First-principles data

crystal & space group & system & expt. & method & remark & result \\
\hline
L12 Co$_3$Pt & - & at 10 GPa & - & DFT (PBEsol) & without LO-TO splitting & highest Γ-point phonon frequency 249 cm^-1 \\
Cu3Bi & Fm-3m & - & - & r2SCAN meta-GGA & - & calculated bandgap 0.00 eV \\
Fe$_3$Li & Pm$\bar{3}$m & - & - & WC & - & magnetization M 1.41 Bohr magnetons per atom \\
ScInYN$_3$ & P$\bar{3}$m1 & +1.5% biaxial strain parallel to (0001) & - & DFT (PBE) & - & a-axis length 3.397 angstrom; cell length c 16.07 angstrom; volumetric mass density 6.011 g/cm³; mean nearest-neighbour (NN) spacing 2.364 angstrom; shortest In nearest-neighbour distance 2.381 angstrom; longest center-to-vertex distance in the In coordination polyhedron 2.382 angstrom \\
PtPd$_2$NiSi$_4$ & Pm & +0.8% biaxial strain parallel to (100) & - & DFT (PBE) & - & a-axis length 5.477 angstrom; b-axis lattice constant 3.516 angstrom; cell length c 6.059 angstrom; volumetric mass density 8.240 g/cm³; mean nearest-neighbour (NN) spacing 2.400 angstrom; shortest Pt nearest-neighbour distance 2.476 angstrom \\
HfTi3O8 & Cmmm & +0.75% uniaxial strain along [010] & - & GFN1-xTB (tight binding) & - & volume 9.7 Å³/atom \\
ordered WSe$_{1.75}$Te$_{0.25}$ & Cm & -2.4% biaxial strain parallel to (100) & - & PBE+D3(BJ) & doubtful & CBM effective mass 0.40 mₑ \\
ordered W$_{0.5}$Mo$_{0.5}$Ge$_{0.5}$Si$_{1.5}$ & Cm & - & - & DFT (PBEsol) & - & shortest Mo nearest-neighbour distance 2.607 angstrom; longest center-to-vertex distance in the Mo coordination polyhedron 2.666 angstrom \\
wurtzite AlN & - & -0.8% biaxial strain parallel to (10$\bar{1}$0) & unstrained AlN (P63mc): volume 10.43 Å³/atom (diffraction) & DFT-LDA & - & volume 10.0 Å³/atom \\
ordered Ba$_{0.8}$Ca$_{0.2}$O & I4/mmm & -1.6% biaxial strain parallel to (100) & - & PET-OMat-S+D3(BJ) (machine-learned potential) & - & strain energy E$_s$ 4.184 meV per atom; average of the two in-plane principal stresses (tension taken as positive) -2.111 GPa \\
FeCo5Pt6 & Cmmm & +3% biaxial strain in the (001) plane, other dimensions held & - & EAM (force field) & - & strain energy E$_s$ 35.44 meV per atom; average of the two in-plane principal stresses (tension taken as positive) 14.03 GPa \\
ZrNbN$_2$ & P4/mmm & ε_[001] = -1%, uniaxial & - & rev-vdW-DF2 & - & volume 11.3 Å³/atom \\